Computed values

## Ga2AlN3 (space group Imm2)
SCAN results
calculated lowest direct band-gap energy E_dir: 2.813 eV
experimental value: Ga2AlN3 (alloy, P63mc): band gap = 4.09 eV (film, photoluminescence peak)

## GaB₂As₃ (space group P3m1)
HSE06 hybrid DFT results
calculated VBM–CBM gap: 0.84 eV